DFT results

Within PBE+U, orthorhombic CsGdF₄ [Pnma, #62] is found to have a V/N of 17 Å3/atom.
Within DFT-PBEsol, cubic Nb₆PtAl [Pm3̄, #200] is found to have a V/N of 17 Å3/atom.
Within CHGNet 0.3.0+D3(BJ) (machine-learned potential), trigonal ordered In₀.₅Al₀.₅N [P3m1, #156] ((0001) biaxial strain, ε = -0.8%) is found to have a V/N of 13 Å3/atom.
B1 potassium fluoride (uniaxial strain ∥ [001]: +2%) was studied in r2SCAN+D3(BJ)-ATM, where its V/N equals 19 Å3/atom. In the lab, unstrained KF (Fm-3m) shows a volume of 19.11 Å³/atom (diffraction).
BaSrTi2O6 [P4mm] was studied in DFT (LDA), where its V/N equals 12 Å3/atom.
Sn3HfO8 [P2/m] was studied in PET-MAD-S 1.6 (machine-learned potential), where its V/N equals 12 Å3/atom.
Within PET-MAD-S 1.6 (machine-learned potential), hexagonal yttrium nitride [P6̄m2, #187] is found to have a V/N of 15 Å3/atom. When YN (Fm-3m) is measured, the volume is 14.50 Å³/atom (diffraction).
Within DFT-PBEsol, rhombohedral ordered Sn₀.₅Ge₀.₅Se [R3̄m, #166] ((0001) biaxial strain, ε = -1%) is found to have a V/N of 24 Å3/atom.
Within DFT-PBE, tetragonal Li₃Cr₂Zn₃ [P4mm, #99] is found to have a V/N of 16 Å3/atom.
Within DFT (r2SCAN), monoclinic CoPtNi₂Si₄ [Pm, #6] ((001) biaxial strain, ε = -1.2%) is found to have a V/N of 12 Å3/atom.
hexagonal K₅LiSe₃ [P6̄2m, #189] was studied in SevenNet-l3i5 (machine-learned potential), where its V/N equals 35 Å3/atom.
hexagonal W₂VN₃ [P6̄, #174] was studied in DFT-PBEsol, where its V/N equals 10 Å3/atom.